Formula & Space group & Case & Theory & Remark & Result & experiment \\
\hline
rutile IrO$_2$ & - & neutral O vacancy defect, iridium-rich, 24 atoms/cell & DFT-PBE & doubtful: it includes the strain energy of another functional's geometry & defect formation enthalpy ΔH$_f$ 2.01 eV & - \\
(110) zinc-blende SiC surface & - & 4.6 Å thick hydrogen-passivated film & PBE0@PBE & - & computed minimum direct band gap 4.547 eV & bulk SiC (3C, F-43m): smallest direct gap 6.0 eV (298 K) \\
tin lead germanide SnPbGe$_2$ & P$\bar{4}$m2 & P incorporated on the Ge sublattice, 25% P-doped & PBE+D3(BJ) & - & DOS within ~0.4 eV of E$_F$ 0.298 states/eV per atom & - \\
ordered W$_{0.25}$Mo$_{0.75}$N & P$\bar{3}$m1 & Nb incorporated on the W sublattice, sublattice concentration 1/4 & PET-MAD-S 1.6 (machine-learned potential) & - & substitution energy -1.93 eV & - \\
tantalum tungsten oxide TaWO$_4$ & Cmmm & N incorporated on the O sublattice (next to 1 Ta and 2 W), 25% N-doped & revTPSS & doubtful: the cell's symmetry or starting geometry may have kept it from a lower structure & DOS within ~0.4 eV of E$_F$ 0.503 states/eV per atom & - \\
Nb$_2$PdO$_3$S$_3$ & Cm & - & r2SCAN+D3(BJ) & - & DOS within ~0.4 eV of E$_F$ 0.111 states/eV per atom & - \\
vanadium tungsten silicide VWSi$_4$ & Cmmm & (010) surface plane, 7.8 Å thick film & DFT-r2SCAN & doubtful: it includes the strain energy of another functional's geometry & specific surface energy 2.41 J m⁻² & - \\
NiHgAl$_4$ intermetallic & R$\bar{3}$m & - & DFT-PBEsol & - & a 4.134 Å; lattice parameter c 21.03 Å; density 5.878 g/cm^3; average nearest-neighbour interatomic distance 2.433 Å; minimum distance between any two atoms 2.327 Å & - \\
ordered InSb$_{0.75}$As$_{0.25}$ & P$\bar{4}$3m & neutral Sb vacancy defect, 32-atom cell, chemical potentials of the pure elements & DFT (LDA) & doubtful: it includes the strain energy of another functional's geometry & defect formation enthalpy ΔH$_f$ 2.97 eV & - \\
GeSiO4 & P21 & - & DFT-PBEsol & - & computed minimum direct band gap 3.947 eV & - \\
PbSnGeSi & Pmm2 & - & DFT (LDA) & - & volume 28.1 Å³/atom & - \\
scandium thallium sulfide ScTlS$_2$ & P6$_3$/mmc & Ca incorporated on the Tl sublattice, sublattice concentration 1/8 & rev-vdW-DF2 & doubtful: it includes the strain energy of another functional's geometry & substitution energy -1.94 eV & - \\
manganese cobalt oxide Mn$_2$CoO$_3$ & Immm & (001) surface plane, 17.8 Å thick film & DFT-PBEsol & - & net magnetization 1.93 μB/atom & - \\
Cs4BrCl3 & Im-3m & - & DFT-PBEsol & - & density 4.273 g/cm^3; average nearest-neighbour interatomic distance 3.565 Å; a 8.233 Å; average distance from Cl to its 8 nearest neighbors 3.565 Å; average distance from Br to its 8 nearest neighbors 3.565 Å & - \\
BiSbSe$_2$Te & R3m & two-dimensional crystal, 3 ML & PBE+D3(BJ) & - & electron affinity χ 4.75 eV & - \\
ordered WS$_{0.5}$Se$_{1.5}$ & P3m1 & As incorporated on the Se sublattice (site 2 of 3), sublattice concentration 1/12 & DFT (LDA) & - & computed widest DOS gap near the Fermi level E$_F$ 0.634 eV; computed HOMO-LUMO gap 0.000 eV & - \\
gamma-GaSe & R3m & two-dimensional crystal, 2 ML & HSE06@PBE & - & computed band gap 2.22 eV & GaSe (R3m): band gap 2.3 eV (film, doped, 3 layers, 77 K, Scanning tunnelling spectroscopy) \\
VTaCN & Cm & - & DFT-PBEsol & - & E$_f$ -0.74 eV/atom & - \\
InGa2Al3Te6 & - & sheet & DFT-PBE & doubtful & valence band maximum below the vacuum level 5.12 eV & - \\
(0001) C40 CrSi$_2$ surface & - & 6.3 Å thick film & DFT-r2SCAN & - & average nearest-neighbour interatomic distance 2.401 Å; separation of the film's two opposite outermost atomic planes 4.293 Å; minimum distance between any two atoms 2.331 Å & - \\
(100) TiHfCSi surface & Pmn2$_1$ & 4.6 Å thick film & DFT-r2SCAN & - & DOS within ~0.2 eV of E$_F$ 0.572 states/eV per atom & - \\
(0001) rhombohedral Sb surface & R$\bar{3}$m & 18.4 Å thick film & DFT (LDA) & - & E$_{vac}$ − E$_F$ 4.56 eV & Sb (rhombohedral, R-3m): work function 4.55 eV \\
W$_4$Mo$_3$ intermetallic & I4/mmm & (110) surface plane, 11.1 Å thick film & DFT-PBEsol & - & E$_{vac}$ − E$_F$ 4.75 eV & - \\
LaCu$_2$ intermetallic & P6/mmm & (10$\bar{1}$1) surface plane, 5.3 Å thick film & AM05 & - & DOS within ~0.2 eV of E$_F$ 0.785 states/eV per atom & - \\
(010) InCuSSe surface & Cc & 8.1 Å thick film & revPBE+D3(BJ) & - & computed band gap 0.84 eV & bulk InCuSSe (alloy, I-42d): band gap 1.2 eV \\
(100) orthorhombic IrSi surface & - & 11.1 Å thick film & rev-vdW-DF2 & - & E$_{vac}$ − E$_F$ 5.22 eV & IrSi (Pnma): work function 5.08 eV (photoemission in UHV) \\
(010) ordered Si$_{0.5}$Sn$_{0.5}$ surface & Amm2 & 12.7 Å thick hydrogen-passivated film & SevenNet-l3i5 (machine-learned potential) & - & surface energy γ relative to the bulk crystal and gas-phase H$_2$ 0.652 J m⁻² & - \\
Y$_2$Ca$_2$CAs$_2$ & P$\bar{6}$m2 & - & MS2 & - & DOS within ~0.4 eV of E$_F$ 0.113 states/eV per atom & - \\
TiMnSi2 & Pmn21 & - & PET-OMat-S (machine-learned potential) & - & compression modulus 148 GPa & - \\
(11$\bar{2}$0) ordered In$_{0.4}$Al$_{0.6}$P$_{0.4}$As$_{0.6}$ surface & R3m & 8.1 Å thick film & DFT-PBEsol & - & average nearest-neighbour interatomic distance 2.418 Å; separation of the film's two opposite outermost atomic planes 7.110 Å; minimum distance between any two atoms 2.319 Å & - \\
Bi$_2$SeS$_2$ & Pm & - & PBE+D3(BJ) & - & E$_f$ -0.44 eV/atom & - \\
ordered Zn$_{0.5}$Cd$_{0.5}$CO$_3$ & R$\bar{3}$ & - & PBE+D3(BJ) & - & hole effective mass (harmonic mean over directions) 1.720 m_0 & - \\